Computed values

Ga4Al4N7P (Cm), ε_biax = +2.4% in the (010) plane; DFT-PBEsol; volume: 12.3 Å³ per atom
V5B2Si (I4/mcm), uniaxially strained by +1% along [001]; MACE-MPA-0 (machine-learned potential); volume: 11.4 Å³ per atom [experiment: unstrained V5B2Si (I4/mcm): volume = 11.38 Å³/atom (diffraction)]
Na3SbS4 (I-43m), +1% uniaxial strain along [111]; rev-vdW-DF2 (remark: doubtful: the differences between the cells may be largely numerical noise or rounding); volume: 23.0 Å³ per atom [experiment: unstrained Na3SbS4 (P-421c): volume = 23.39 Å³/atom (diffraction)]
Y2GaVO7 (Cm), -2.25% uniaxial strain along [010]; SevenNet-l3i5 (machine-learned potential); volume: 14.8 Å³ per atom